C14H26NiO6 (P-1): calculated and measured properties

Volume: calculated: r2SCAN+rVV10 8.067 Å³/atom; rVV10 8.193 Å³/atom | expt.: 8.66 Å³/atom (293 K, diffraction)